First-principles data

Within WC, Mg5HgO6 (space group C2/m) is found to have a calculated minimum direct band gap of 1.423 eV.
BN (space group P-6m2) was studied in HSE06@PBE, where its calculated minimum direct band gap equals 5.876 eV. When BN (hexagonal (h-BN), P63/mmc) is measured, the smallest direct gap is 6.4 eV (film, 300 K, photocurrent spectroscopy).
Rb2SnBrClI4 (space group I4mm) was studied in PBE0@PBE, where its calculated minimum direct band gap equals 1.973 eV.
trigonal Cd<sub>2</sub>SeTe (space group P3m1, #156) was studied in HSE06@PBE, where its calculated minimum direct band gap equals 0.922 eV.